Crystal & Space group & System & Method & V/N [A^3/atom] & experiment \\
\hline
PtAl & P4/nmm & - & r²SCAN+SOC & 15 & - \\
Ba2Au & I4/mmm & - & DFT-PBEsol & 39 & - \\
CuLaTe & P4/nmm, No. 129 & - & DFT-r2SCAN & 28 & - \\
MgCd2PClI2 & Pm & - & r²SCAN+SOC & 34 & - \\
Hf3ZnAl2 & P4/mmm & - & r²SCAN+rVV10+SOC & 18 & - \\
ScMgNO & Pmma, No. 51 & - & MACE-MPA-0 (machine-learned potential) & 13 & - \\
SnZnCa & P6$_3$mc, No. 186 & P = 1.5 GPa & PET-MAD-S 1.6 (machine-learned potential) & 23 & SnZnCa (P63mc) at ambient pressure: volume 23.86 Å³/atom (diffraction) \\
ordered MoGe$_{0.25}$Si$_{1.75}$ & Pmm2, No. 25 & - & SevenNet-l3i5 (machine-learned potential) & 14 & - \\